Q: What does r²SCAN give for Co3NiSi8 (Pm-3m)?
A: The lattice constant a is 5.324 Å, the theoretical density is 5.063 g/cm^3, the mean NN distance is 2.301 Å, the minimum first-shell distance around Co is 2.299 Å and the longest Co–neighbour distance in the first coordination sphere is 2.299 Å.

Task: estimate the PBEsol result for SrCdAl4 (Cmmm).
Answer: lattice constant a 4.682 Å, b 7.983 Å, lattice parameter c 7.013 Å, theoretical density 3.902 g/cm^3, mean NN distance 2.845 Å and average distance from Cd to its 12 nearest neighbors 3.054 Å

Q: What does r²SCAN give for ordered LaP0.5Sb0.5 (R-3m)?
A: The lattice constant a is 4.447 Å, the lattice parameter c is 22.02 Å, the theoretical density is 5.686 g/cm^3, the mean NN distance is 3.116 Å and the average distance from P to its 6 nearest neighbors is 3.073 Å.

Q: What does r²SCAN give for GaAl3N3P (Amm2)?
A: The lattice constant a is 3.296 Å, the b is 6.697 Å, the lattice parameter c is 9.231 Å, the theoretical density is 3.646 g/cm^3 and the mean NN distance is 1.983 Å.

Q: What does r²SCAN give for V3Mo2Ru (P4/mmm)?
A: The lattice constant a is 3.031 Å, the lattice parameter c is 9.138 Å, the theoretical density is 8.818 g/cm^3 and the mean NN distance is 2.626 Å.

Task: estimate the r²SCAN result for Al4CO4 (Cmc21) (-0.5% biaxial strain in the (001) plane).
Answer: lattice constant a 5.709 Å, b 8.496 Å, lattice parameter c 9.134 Å, theoretical density 2.758 g/cm^3, mean NN distance 1.796 Å and minimum first-shell distance around C 1.893 Å
In experiments on Al4CO4 (Cmc21), a = 5.76, b = 8.537, c = 9.121 Å (diffraction, on the paper's own axes).

Q: What does r²SCAN give for Ca4Cu3AuGa2 (Cm) (biaxial ε∥ = +2%, (001) plane)?
A: The lattice constant a is 7.084 Å, the b is 9.148 Å, the lattice parameter c is 6.918 Å, the theoretical density is 5.244 g/cm^3, the mean NN distance is 2.744 Å and the minimum first-shell distance around Au is 2.646 Å.

Q: What does r²SCAN give for CrNi2Ag (P4/mmm) (P = 10 GPa)?
A: The lattice constant a is 2.553 Å, the lattice parameter c is 7.189 Å, the theoretical density is 9.824 g/cm^3, the mean NN distance is 2.453 Å, the minimum first-shell distance around Ag is 2.553 Å and the longest Ag–neighbour distance in the first coordination sphere is 2.682 Å.

Task: estimate the r²SCAN result for ordered Sc0.25Al0.75N (P3m1) (biaxial ε∥ = +0.5%, (0001) plane).
Answer: lattice constant a 3.211 Å, lattice parameter c 10.24 Å, theoretical density 3.302 g/cm^3, mean NN distance 1.913 Å, minimum first-shell distance around N 1.883 Å and longest N–neighbour distance in the first coordination sphere 2.165 Å

Task: estimate the r²SCAN result for anti-NiAs-type niobium nitride (biaxial ε∥ = +0.5%, (11-20) plane).
Answer: lattice constant a 2.979 Å, lattice parameter c 5.608 Å, theoretical density 8.274 g/cm^3, mean NN distance 2.214 Å, minimum first-shell distance around N 2.214 Å and longest N–neighbour distance in the first coordination sphere 2.220 Å
Measurements on unstrained NbN (cubic, Fm-3m) find a density of 8.47 g/cm³ (298 K). Measurements on unstrained NbN (δ', P63/mmc) find a = 2.97, c = 5.55 Å.

Q: What does r²SCAN give for K2NiF4-type Ca2SiO4 (I4/mmm) (+0.8% uniaxial strain along [110])?
A: The lattice constant a is 3.581 Å, the lattice parameter c is 11.61 Å, the theoretical density is 3.844 g/cm^3, the mean NN distance is 1.941 Å, the minimum first-shell distance around O is 1.790 Å and the longest O–neighbour distance in the first coordination sphere is 1.802 Å.
When unstrained Ca2SiO4 (phase not stated) is measured, the density is 2.97 g/cm³ (293 K, approximate). When unstrained Ca2SiO4 (α_HP, I4/mmm) is measured, a = 3.564, c = 11.66 Å.

Task: estimate the PBEsol result for HfTi2In (Pmmm).
Answer: lattice constant a 3.096 Å, b 3.803 Å, lattice parameter c 6.364 Å, theoretical density 8.622 g/cm^3 and mean NN distance 2.919 Å